formula & space group & system & theory & remark & calculated energy gap [eV] & expt. \\
\hline
LiCsS & P4/nmm & - & PBEsol & - & 2.48 & - \\
NbAu3Se2STe & Cm & - & HISS & - & 1.61 & - \\
Sn2WS5Te & P3m1 & - & HSE06+D3(BJ) & - & 0.00 & - \\
SrRhZnAl2 & I4mm & - & r2SCAN-L & - & 0.00 & - \\
Y4AsP2Te & Cmmm & on the lattice of Sc4AsP2Te & PBEsol & - & 0.00 & - \\
VO2 & Pnnm & on the lattice of MnO2 & LDA & - & 0.00 & unstrained VO2 (monoclinic M1, P21/c): band gap 0.7 eV (approximate, insulating phase below 68 C) \\
Na2Mg2SbAs & P4/nmm & 2 + 2 superlattice & CAM-B3LYP & - & 4.16 & - \\
Ga2Rb2SiGe & P-6m2 & - & LDA & doubtful: the gap is so narrow that the bands may be crossed or inverted & 0.04 & - \\
AlPdBaSi2 & I-4m2 & - & r²SCAN & - & 0.00 & - \\
Si3C2 & Cm & +1.6% biaxial strain in the (001) plane & HSE06 & - & 0.00 & - \\
β-Y2Si2O7 & C2/m & - & HSE06 & - & 6.59 & - \\
Y2O3 & Pbcn & - & DD-r2SCANH & - & 7.13 & Y2O3 (Ia-3): optical gap 5.61 eV (polycrystal, Tauc analysis of the UV absorption edge) \\
V4Ta2N3 & C2/m & - & r²SCAN & - & 0.00 & - \\
Al2S2Se & C2/m & - & r²SCAN & - & 2.47 & - \\
Ni2HfSi2 & I4/mmm & on the lattice of TiNi2Si2 & HSE06 & - & 0.00 & - \\
Zn3Au2IrZr3 & P-62m & on the lattice of Zr3IrNi2Zn3 & PBEsol & - & 0.00 & - \\
MgBaS2O8 & P-3m1 & - & HSE06 & - & 7.66 & - \\
CuSrSeF & P4/nmm & +1% uniaxial strain along [110] & GLLB-SC & - & 2.91 & CuSrSeF (P4/nmm): band gap 2.8 eV (film, UV-vis-NIR optical transmission) \\
GaTa3 & Pm-3n & - & r²SCAN & - & 0.00 & - \\
ScAl3N4 & Amm2 & -1% biaxial strain in the (010) plane & TASK & - & 4.02 & - \\
MoHf2 & P-3m1 & - & HSE06 & - & 0.00 & - \\
In3Ir2Ti3 & P-62m & - & HISS & - & 0.00 & - \\
TiNH & F-43m & +4.5% shear strain between [001] and [110] & LDA & - & 0.27 & - \\
Pb2Cs2O3 & I2_13 & - & GW (G0W0 from r2SCAN) & - & 2.73 & - \\
trigonal BaSi2 & P-3m1 & at 1 GPa & HSE03 & - & 0.00 & BaSi2 (Pnma) at ambient pressure: band gap 1.3 eV \\
Al2In3P2Sb3 & R3m & -1.5% biaxial strain in the (0001) plane & PBEsol0 & - & 1.01 & - \\
Ga3InP2Sb2 & P3m1 & -1.5% biaxial strain in the (0001) plane & r2SCAN+SOC & - & 0.00 & - \\
Ca2MgTeO6 & C2/m & - & OFR2 & - & 3.22 & - \\
In3Ga2Al2P7 & I-4m2 & on the lattice of In3Ga2Al2As7 & DD-PBE0+SOC & - & 1.20 & - \\
Hg3MgSTe3 & Amm2 & - & PBEsol & - & 0.00 & - \\
CaAl2B2O7 & R32 & at 4 GPa & TASK & - & 7.71 & - \\
Bi3Cu4Ag4Sb & P-43m & - & HSE06 & - & 0.00 & - \\